Calculated properties

BaSr2Ti3O9 [P-3m1], +2% biaxial strain in the (11-20) plane by PBEsol => mean biaxial stress (tension positive) 6.985 GPa
HfMoCo4 [F-43m] by PBE => DOS near EF (about ±0.2 eV) 1.721 states/eV per atom
tetragonal Mg3Cd3Sb4 [P-42m], at 1.5 gigapascals by PBEsol => atomic volume 28.2 Å3/atom
WC-type niobium mononitride [P-6m2] by r2SCAN => atomic volume 10.9 Å3/atom [measured: volume = 10.44 Å³/atom (diffraction)]
InP (indium(III) phosphide), under biaxial strain of +2.4% in the (001) plane by Vashishta (force field) (remark: without LO-TO splitting) => maximum zone-center phonon frequency (no LO-TO splitting) 303 1/cm [measured: unstrained InP (zinc blende (B3), F-43m): highest zone-centre phonon = 306.9 cm⁻¹ (confocal micro-Raman)]
InBN2 [Cm], +1% uniaxial strain along [010] by r2SCAN => largest N–ligand distance in the first coordination shell 1.547 angstrom, mean lateral strain ε_lat -0.201 %
InBr3 (indium tribromide), ultrathin sheet by PBEsol (remark: without LO-TO splitting) => maximum zone-center phonon frequency (no LO-TO splitting) 222 1/cm
tetragonal TiWCu2 [P4mm] by SevenNet-0 (machine-learned potential) (remark: doubtful: it relaxed to a cell whose proportions differ from the given one's by over 8%) => ΔHf -0.06 eV atom⁻¹
InGaSb2 [F-43m] by PBEsol => computed energy gap 0.00 eV [measured: Ga0.5In0.5Sb (alloy, F-43m): band gap = 0.34 eV]
CsRbMnHgF6 [P4/nmm] by HSEsol => computed energy gap 1.83 eV
rhombohedral MgHfO3 (magnesium hafnate) [R3m] by vdW-DF-cx => computed energy gap 1.94 eV
rhombohedral LiAlNCl [R3m] by HSE06@PBE => computed energy gap 5.67 eV
monoclinic CuSe2O5 (copper(II) diselenite) [C2/c], under biaxial strain of -1.5% in the (010) plane by r2SCAN+D3(BJ) (remark: not the ground state) => total magnetic moment per atom 0.12 μB/atom
TiN (titanium mononitride), under biaxial strain of +1.5% in the (110) plane by GFN1-xTB (tight binding) => atomic volume 9.3 Å3/atom [measured: unstrained TiN (Fm-3m): volume = 9.49 Å³/atom (diffraction)]
beta-trisilicon tetranitride, relaxed from P63 by MACE-MPA-0+D3(BJ) (machine-learned potential) => atomic volume 10.4 Å3/atom [measured: volume = 10.40 Å³/atom (295 K, diffraction)]
rhombohedral MnS (manganese monosulfide) [R-3m] by r2SCAN => largest on-site spin moment 4.304 Bohr magnetons [measured: MnS (α, Fm-3m): ordered moment = 5 μB (for Mn, 4.2 K)]
Na2TaNbO6 [Amm2] by mBJ (remark: doubtful) => CBM effective mass 4.03 m0
trigonal ScGe2SbS5 [P3m1] by LDA => computed energy gap 0.78 eV
zinc-blende cuprous bromide by LDA (remark: without LO-TO splitting) => maximum zone-center phonon frequency (no LO-TO splitting) 162 1/cm [measured: highest zone-centre phonon = 138 cm⁻¹ (single crystal, 80 K, Raman)]
TiNi4As2 [P42/mnm], +1.5% uniaxial strain along [110] by PBE => DOS near EF (about ±0.4 eV) 0.878 states/eV per atom, energy relative to the unstrained structure 1.448 meV per atom, stress along the uniaxial loading direction (positive for tension) 2.094 GPa
hexagonal SrIn2 [P63/mmc], uniaxial strain ∥ [1-100]: +2%, transverse dimensions constant by PW91 => computed energy gap 0.00 eV
tetragonal IrCoAl2 [P4/mmm], -2% [110] uniaxial strain by PBEsol => total magnetic moment per atom 0.04 μB/atom
cubic CdZnGa4O8 [F-43m] by r2SCAN => computed Eg (direct) 2.601 eV
trigonal Hf2Se3Te [P-3m1], ordering with P-3m1 symmetry, 25% of pairs unlike by rev-vdW-DF2 => DOS near EF (about ±0.4 eV) 0.175 states/eV per atom
CdI2 (cadmium(II) iodide), ultrathin sheet by PBE => computed energy gap 2.47 eV
orthorhombic Sn3SiO8 [Pmmm], under biaxial strain of -1% in the (010) plane by AM05 => directional harmonic mean hole mass ⟨1/mh*⟩⁻¹ 1.791 m0
cubic strontium titanium oxide [Pm-3m], under biaxial strain of -1% in the (001) plane by rigid-ion Morse (force field) => atomic volume 12.0 Å3/atom [measured: unstrained SrTiO3 (Pm-3m): volume = 11.85 Å³/atom (diffraction)]
orthorhombic Cd3ZnTe2Se2 [Amm2], -1.2% [001] uniaxial strain by PBEsol => CBM effective mass 0.05 m0
tetragonal Mn3Co3Pt2 [P4mm] by LDA (remark: not the ground state; doubtful: it includes the strain energy of another functional's geometry) => ΔHf 0.21 eV atom⁻¹
zinc-blende aluminium nitride, -0.75% [111] uniaxial strain by PBE+D4 => ε(0) 8.3 [measured: AlN (F-43m): static permittivity = 8.07 (film, from the ellipsometric dielectric function)]
3R beta-diindium triselenide by LDA => ΔHf -0.50 eV atom⁻¹ [measured: In2Se3 (hexagonal): formation enthalpy = -326.4 kJ/mol (298 K)]
In2AlPSb2 [P3m1] by PW91 => atomic volume 31.3 Å3/atom